compound  symmetry  system  theory  remark  result  experiment
K2MgCrF6  I4/mmm  5 GPa  AM05  -  largest local spin magnetic moment μ_spin 3.635 μ_B  -
IrNiGeSi  P21/m  -  PET-OMat-S (machine-learned potential)  -  bulk elastic modulus 166 GPa  -
wurtzite InP  P63mc  -  PBE  without LO-TO splitting  maximum zone-center phonon frequency (no LO-TO splitting) 314 cm-1  InP (zinc blende (B3), F-43m): highest zone-centre phonon = 306.9 cm⁻¹ (confocal micro-Raman)
VReS2Se2  P3m1  in the TaReS2Se2 lattice  TPSS  -  total magnetic moment per atom 0.15 μB/atom  -
HgMgSeTe  R3m  +6.75% shear strain between [11-20] and [0001]  PBEsol  without LO-TO splitting  maximum zone-center phonon frequency (no LO-TO splitting) 251 cm-1  -
TaNbAsP  Imm2  (001) plane strained biaxially by +1.6%  PBE  doubtful  mean carrier speed at the Fermi energy 3.216 10⁵ m/s  -
SmPd2Ga2  I4/mmm  -  MACE-MPA-0 (machine-learned potential)  doubtful: it relaxed to a cell whose proportions differ from the given one's by over 8%  atomic volume 19.3 Å3/atom  volume = 18.52 Å³/atom (298 K, diffraction)
Cs2PdF6  Fm-3m  uniaxial strain ∥ [111]: +2%  PBEsol  -  electron band mass 3.16 m0  -
cubic perovskite LaCuO3  -  input structure in space group P4/mmm  WC  -  density of states within about 0.2 eV of the Fermi energy 0.226 states/eV per atom  -
Sc2O3 (scandium oxide)  R3m  -  PBEsol  -  minimum optical phonon frequency ω_min at the Γ point (imaginary modes negative) 137.4 cm-1  -
In2TeS  R-3m  -  MACE-MPA-0 (machine-learned potential)  -  minimum optical phonon frequency ω_min at the Γ point (imaginary modes negative) 58.88 cm-1  -
GeSi9  Cm  3 GPa  PBEsol  -  hole effective mass m_h* harmonically averaged over directions 0.212 m0  -
TaWC2  R-3m  uniaxial strain ∥ [1-100]: +1.6%  PET-OMat-S (machine-learned potential)  -  atomic volume 10.9 Å3/atom  -
Hf2Ge  I4/mcm  +2% biaxial strain in the (001) plane  optB88-vdW  doubtful  E(ε) − E(0) 12.61 meV/atom  -
BiSb3S6  -  freestanding sheet  optB88-vdW  -  ionisation energy 6.46 eV  -
L12 Fe3Ga  Pm-3m  uniaxial strain ∥ [001]: +1.5%  PBEsol  -  atomic volume 11.7 Å3/atom  unstrained Fe3Ga (Pm-3m): volume = 12.67 Å³/atom (diffraction)